First-principles data

| formula | space group | case | theory | remark | result | experiment |
|---|---|---|---|---|---|---|
| CsCl-type LaMg | - | - | GGA-PBEsol | - | ρ 4.541 g/cc; mean nearest-neighbour (NN) spacing 3.384 Å; lattice parameter along the a axis 3.908 Å; mean distance between the magnesium site and the 8 closest atoms 3.384 Å | a = 3.98 Å (B2) |
| rhombohedral PbSi₅N₈ | R3̄m | +4.5% (0001) biaxial strain, out-of-plane dimension fixed | GFN1-xTB (tight binding) | - | E(ε) − E(0) 57.65 meV atom⁻¹; average in-plane stress (tensile positive) 19.20 GPa | - |
| rhombohedral ZnSb₂TiS₆ | R3 | - | PBEsol+U | - | hole conductivity effective mass (directional harmonic mean) 0.603 m₀ | - |
| cubic FePt | Pm3̄m | - | rev-vdW-DF2 | not the ground state | net magnetic moment μ 1.68 μB per atom | FePt (P4/mmm): saturation moment per atom 1.7 μB (magnetization) |